Simulation summary

half-Heusler YNiBi, under biaxial strain of +2% in the (001) plane by PET-OMat-S+D3(BJ) (machine-learned potential) → lowest optical phonon at the zone centre (negative if imaginary) 139.6 cm⁻¹
V$_{3}$MnSe$_{8}$ in #166 by r2SCAN+rVV10 (remark: not the ground state) → density 5.455 g/cm³, mean distance to the nearest neighbour 2.486 Å, lattice constant a 6.880 Å, lattice constant c 18.70 Å, mean distance from the V site to its 6 nearest neighbours 2.501 Å
ordered ScSi$_{1.25}$Ge$_{0.75}$ in #8 by PBEsol → density of states within about 0.4 eV of the Fermi level 0.401 states/eV per atom, shear modulus (Hill average) 75.84 GPa, Young's modulus (Hill average) 180.2 GPa, Poisson's ratio (Hill average) 0.188, longitudinal speed of sound in a polycrystal 6.668 km/s, transverse speed of sound in a polycrystal 4.133 km/s
Ir$_{2}$NiCuAl$_{6}$ in #38, 2.5 GPa by PBEsol → reflectance at 589 nm 44.71 %, refractive index at 589 nm 3.153, extinction coefficient at 589 nm 2.359, refractive index at 193 nm 1.900, extinction coefficient at 193 nm 2.471
ordered ZnS$_{0.5}$Se$_{0.25}$Te$_{0.25}$ in #156, +1% uniaxial deformation along [0001] by GLLB-SC → electron effective mass 0.15 electron masses
L10 FeNi in #123, -1.2% uniaxial deformation along [001] by PBEsol+DMFT → largest lasting moment of a d shell in the paramagnet 2.078 μB, largest instantaneous moment of a d shell 2.498 μB
In$_{3}$BAs$_{2}$Sb$_{2}$ in #156 by r2SCAN → density of states within about 0.2 eV of the Fermi level 0.129 states/eV per atom
MoTe2 in P21/m, at 1 GPa by r2SCAN+D3(BJ) → volume 24.9 Å³ per atom; vs experiment: MoTe2 (P63/mmc) at ambient pressure: volume = 24.96 Å³/atom (diffraction)